- LiNbO3-type TaLiO3: PBE shear modulus 82 GPa, elastic modulus (E) 200 GPa; vs expt.: shear modulus 92.02 GPa (trigonal, 298 K, Hill average of single-crystal elastic constants), Young's modulus 200 GPa (approximate value)
- Ga4Mg [Cmmm]: PBE shear modulus 9 GPa, elastic modulus (E) 25 GPa
- foordite Nb2SnO6: r2SCAN+rVV10 shear modulus 61 GPa, elastic modulus (E) 156 GPa
- OsReGd [Cmcm]: r2SCAN shear modulus 51.3 GPa, elastic modulus (E) 142 GPa
- Cu2ZnSnS4 [Pm]: r2SCAN shear modulus 24 GPa, elastic modulus (E) 66 GPa
- NaO2 [Pnnm]: r2SCAN+rVV10 shear modulus 12 GPa, elastic modulus (E) 33 GPa
- rhombohedral Sb2Te3 [R-3m]: r2SCAN+rVV10 shear modulus 20 GPa, elastic modulus (E) 50 GPa; vs expt.: shear modulus 18 GPa (polycrystal, 300 K, resonant ultrasound), Young's modulus 45 GPa (polycrystal, 300 K, resonant ultrasound)
- Ta2ZnO6 [P21/c], no spin: r2SCAN shear modulus 76 GPa, elastic modulus (E) 200 GPa
- CuSrSF [P4/nmm]: r2SCAN shear modulus 37 GPa, elastic modulus (E) 95 GPa
- IrSiAs [Pmn21]: r2SCAN+rVV10 shear modulus 121 GPa, elastic modulus (E) 300 GPa
- In2Ba [Imma]: r2SCAN shear modulus 25 GPa, elastic modulus (E) 60 GPa
- Be4Lu2O [P-6m2]: r2SCAN shear modulus 63.7 GPa, elastic modulus (E) 157 GPa